{"compound": "Ca2FeIrO6", "space_group": "C2/m", "system": "neutral V_O defect (3-fold site), 40-atom supercell, elemental reference states", "method": "r2SCAN", "remark": "not the ground state; doubtful", "E_form [eV]": 3.2}
{"compound": "CeCr2CSi2", "space_group": "P4/mmm", "system": "neutral Cr_Si defect, 24-atom supercell, elemental reference states", "method": "MACE-MPA-0 (machine-learned potential)", "E_form [eV]": 1.6}
{"compound": "Pd5Zn2Si (1 0 0) surface", "space_group": "Pbam", "system": "5.4-Å-thick slab", "method": "HSE06", "WF [eV]": 4.3}
{"compound": "ordered In0.125Ga0.875N", "space_group": "Pm", "system": "Al_Ga defect (site 2 of 7), substituted fraction x = 1/14", "method": "PBEsol", "substitution energy E_sub [eV]": -1.7}
{"compound": "ZrNiSi (1 0 0) surface", "space_group": "Imm2", "system": "9.8-Å-thick slab", "method": "MS1", "density of electronic states g(E) within roughly 0.2 eV on either side of the Fermi level [states/eV per atom]": 0.680}
{"compound": "AgCd2GaS4", "space_group": "Pmn21", "system": "Ni substituting for Ga, 1 in 4", "method": "r2SCAN+rVV10", "total spin moment per cell [μ_B]": 3, "largest local spin magnetic moment μ_spin [μ_B]": 1.552}
{"compound": "HfAs", "space_group": "Cmcm", "method": "r2SCAN", "cell parameter a [Å]": 3.607, "b [Å]": 9.771, "unit-cell parameter c [Å]": 13.18, "D_calc [g/cm^3]": 10.87, "mean nearest-neighbour distance [Å]": 2.677, "smallest interatomic separation [Å]": 2.611}
{"compound": "chalcopyrite-type zinc tin antimonide", "method": "r2SCAN", "remark": "doubtful: the k-mesh, or the interpolation on it, may be too coarse", "cell parameter a [Å]": 6.364, "unit-cell parameter c [Å]": 12.50, "experiment": "a = 6.284, c = 12.556 Å (295 K, powder XRD)"}
{"compound": "Zr3Zn3N", "space_group": "Fd-3m", "system": "Ta_Zr defect, substituted fraction x = 1/12", "method": "HSE06", "substitution energy E_sub [eV]": 0.7}
{"compound": "MnPbTeO6", "space_group": "P312", "system": "F substituting for O, 16.7% F", "method": "HSE06", "remark": "not the ground state", "calculated largest energy gap near the Fermi level [eV]": 3.167, "calculated energy separation between the highest filled and lowest empty states [eV]": 3.167, "total spin moment per cell [μ_B]": 4, "largest local spin magnetic moment μ_spin [μ_B]": 3.481}
{"compound": "WMo4S4Se6", "space_group": "Cm", "method": "HSE06+D3(BJ)", "calculated bandgap energy [eV]": 1.4}
{"compound": "Mo2O3 (molybdenum(III) oxide)", "system": "(10-11)-oriented film, ~10 Å thick", "method": "HSE06", "WF [eV]": 3.8}
{"compound": "Pb8S5Se3", "space_group": "Pm", "system": "neutral Pb vacancy (site 1 of 8), 32-atom cell, from the pure elements", "method": "SevenNet-0 (machine-learned potential)", "E_form [eV]": 1.4}
{"compound": "Sc4ZnN3", "space_group": "P6_3/mmc", "system": "Y_Sc defect (6-fold site), 12.5% Y-doped", "method": "r2SCAN+SOC", "density of electronic states g(E) within roughly 0.4 eV on either side of the Fermi level [states/eV per atom]": 0.378}
{"compound": "Zr2TaSeS4Te", "space_group": "Cm", "method": "HSE06+D3(BJ)", "density of electronic states g(E) within roughly 0.4 eV on either side of the Fermi level [states/eV per atom]": 0.292, "enthalpy of mixing ΔH_mix from the Cm end members Zr2TaSe5Te and Zr2TaS5Te [meV per atom]": -3.776}
{"compound": "Al2Ge2O7", "space_group": "P21/c", "method": "PBEsol", "electron effective mass [m₀]": 0.37}
{"compound": "BaRu2BP", "space_group": "I4mm", "system": "neutral V_Ba defect, supercell size: 25 atoms", "method": "r2SCAN+SOC", "remark": "doubtful: the average over energy may be far from the value at the Fermi level itself, and can even change the other way", "density of electronic states g(E) within roughly 0.4 eV on either side of the Fermi level [states/eV per atom]": 0.391}
{"compound": "YNi2Al3", "space_group": "P6/mmm", "system": "neutral Y vacancy (18-fold site), 36-atom cell", "method": "AM05", "density of electronic states g(E) within roughly 0.4 eV on either side of the Fermi level [states/eV per atom]": 0.472}
{"compound": "Co4Cu3 (11-20) surface", "space_group": "R-3m", "system": "6.2-Å-thick slab", "method": "r2SCAN", "density of electronic states g(E) within roughly 0.2 eV on either side of the Fermi level [states/eV per atom]": 0.614, "spin polarization around the Fermi energy [%]": -57.57, "largest local spin magnetic moment μ_spin [μ_B]": 2.111}
{"compound": "Hf4ZnGeC2", "space_group": "P-6m2", "system": "Ta_Hf defect (site 2 of 2), substituted fraction x = 1/16", "method": "r2SCAN", "substitution energy E_sub [eV]": 0.3}
{"compound": "Sc4CSe2S", "space_group": "Cmmm", "method": "PBEsol", "bulk modulus B_0 [GPa]": 104}
{"compound": "RhCo2Ni2Al5", "space_group": "P4/mmm", "system": "(110) surface, 8.1 Å film", "method": "PBEsol", "calculated bandgap energy [eV]": 0.0}
{"compound": "Ti4TaFe5 (1 1 0) surface", "space_group": "P4/mmm", "system": "8.3-Å-thick slab", "method": "r2SCAN", "remark": "doubtful", "density of electronic states g(E) within roughly 0.2 eV on either side of the Fermi level [states/eV per atom]": 0.735, "spin polarization around the Fermi energy [%]": -30.30, "largest local spin magnetic moment μ_spin [μ_B]": 2.450}
{"compound": "RbCuO", "space_group": "I4/mmm", "system": "Zn_Cu defect, substituted fraction x = 1/12", "method": "SevenNet-0 (machine-learned potential)", "substitution energy E_sub [eV]": -0.2}